First-principles data

| compound | symmetry | case | theory | remark | result | expt. |
|---|---|---|---|---|---|---|
| Al3AsGaSb3 | R3m | - | PET-OMat-S (machine-learned potential) | - | lowest optical phonon at the zone centre (negative if imaginary) 39.68 cm⁻¹ | - |
| AlN | - | (11-20) face, 7.8 Å film | MEAM (force field) | - | surface energy 1.79 J/m² | - |
| GeSSe | C2 | - | PBE0@PBE | - | calculated widest gap near the Fermi level 3.232 eV; calculated gap between filled and empty levels 3.232 eV | - |
| zinc-blende TiC | F-43m | (110) surface, 6.7 Å film | PBE | doubtful: it includes the strain energy of another functional's geometry | surface energy 1.93 J/m² | TiC (Fm-3m): mean surface energy = 1.19 J/m² (face) |
| Al4NbTi | Amm2 | - | PBE | - | formation energy -0.34 eV per atom | - |
| CuSb3Zr2 | P-4m2 | Si atom occupying a Sb lattice site (Si_Sb) (5-fold site), 16.7% Si | PBEsol | - | density of states within about 0.4 eV of the Fermi level 0.552 states/eV per atom | - |
| O2Zr | Pca21 | - | PBE0@PBE | - | calculated band gap 6.56 eV | O2Zr (phase not stated): band gap = 5.6 eV |
| theta-NTa | P-6m2 | (11-20) face, 7.4 Å film | PBE | - | work function 4.42 eV | NTa (phase not stated): work function = 4.3 eV (film, approximate, gate metal) |
| ordered Si0.75Ge0.25 | P-4m2 | - | HSE06@PBE | - | calculated band gap 0.89 eV | - |
| SeTeZr | P-3m1 | Cl atom occupying a Se lattice site (Cl_Se), 1 in 8 | LDA | doubtful: it includes the strain energy of another functional's geometry | substitution energy -0.71 eV | - |
| TiTaGeSi3 | C2 | - | MACE-MPA-0 (machine-learned potential) | - | formation energy -0.45 eV per atom | - |
| Ba2CoO4 | Pnma | neutral vacant O site (Va_O) (3-fold site), 28-atom cell | PBEsol | not the ground state | mean outward shift of the defect site's first shell of neighbours 0.261 Å; largest shift of a host atom 1.124 Å | - |
| 6H-ZnS | P63mc | Al substituting for Zn (site 2 of 3), 1 in 18 | PBEsol | - | lattice constant a 3.808 Å; mean distance from the doped site to its 4 nearest neighbours 2.290 Å; change in volume per atom 1.303 % | - |
| Nb3Te4 | P63/m | (0001) face, 7.3 Å film | PBE | - | density of states within about 0.2 eV of the Fermi level 0.704 states/eV per atom | - |
| SSeTe2Zn4 | Cm | - | PBE | - | lattice constant a 13.78 Å; lattice constant b 4.168 Å; lattice constant c 7.202 Å; density 5.121 g/cm³; mean distance to the nearest neighbour 2.479 Å; β of the conventional cell 100.2 ° | - |
| ordered W0.5Mo0.5Si2 | C2/m | - | PBEsol | doubtful: it includes the strain energy of another functional's geometry | formation energy -0.52 eV per atom | - |
| O8Si2TiZr | I-4 | - | PBE | - | lattice constant a 4.683 Å; lattice constant c 10.51 Å; density 4.660 g/cm³; mean distance to the nearest neighbour 1.734 Å; mean distance from Ti to its 8 nearest neighbours 2.142 Å | - |
| ordered PtGe0.5Si0.5 | Pmma | (100) face, 9.9 Å film | PBE | - | density of states within about 0.2 eV of the Fermi level 0.187 states/eV per atom | - |
| β-NOTa | P21/c | (001) face, 5.1 Å film | PBE0@PBE | - | calculated band gap 3.95 eV | bulk NOTa (P21/c): band gap = 2.5 eV |
| 2H ε-GaSe | - | - | HSE06@PBE | - | calculated band gap 1.49 eV | band gap = 2.0 eV (300 K) |
| CsGaS2-mC16 | C2/c | (001) surface, 16.6 Å film | PBEsol+D3 | - | calculated smallest direct gap 2.757 eV | - |
| ordered W0.75Mo0.25Si2 | Cmmm | As atom occupying a Si lattice site (As_Si) (next to 1 Mo, 5 Si and 4 W), 1 in 24 | PBE | - | substitution energy 1.24 eV | - |
| Hf3S4Se2 | - | neutral vacant Se site (Va_Se) (site 2 of 2) in a sheet, 27-atom cell, from the pure elements | PBEsol | doubtful: it includes the strain energy of another functional's geometry | formation energy 3.34 eV | - |
| S7SeV2W2 | Pm | Cl atom occupying a S lattice site (Cl_S) (site 4 of 7), 14.3% Cl | r2SCAN | doubtful | density of states within about 0.4 eV of the Fermi level 0.247 states/eV per atom | - |
| Co2GeNiSi | P-6m2 | (11-20) face, 7.6 Å film | PBEsol | - | work function 4.87 eV | - |
| ordered NiSi0.5Ge0.5 | Pmc21 | - | PBE | - | formation energy -0.35 eV per atom | - |
| Co3NiSi4 | R3 | neutral vacant Ni site (Va_Ni), 32-atom cell, from the pure elements | MACE-MPA-0 (machine-learned potential) | - | formation energy 1.27 eV | - |
| InGa3N4 | P3m1 | Cd substituting for Ga (site 1 of 3), 1 in 12 | r2SCAN | doubtful: it includes the strain energy of another functional's geometry | substitution energy 3.69 eV | - |
| Y2O3 | Pccn | (010) surface, 6.1 Å film | PBE | - | electron affinity 2.92 eV | Y2O3 (Ia-3): electron affinity = 1.84 eV |
| Ti2HfCN2 | P-3m1 | (10-10) surface, 5.4 Å film | PBEsol | - | work function 3.96 eV | - |
| BaPd2P2 | Fmmm | Se substituting for P (4-fold site), 1 in 12 | PBEsol | - | density of states within about 0.4 eV of the Fermi level 0.367 states/eV per atom | - |
| CsP2S6Tl | Imm2 | (100) face, 10.6 Å film | PBEsol | - | surface energy 0.10 J/m² | - |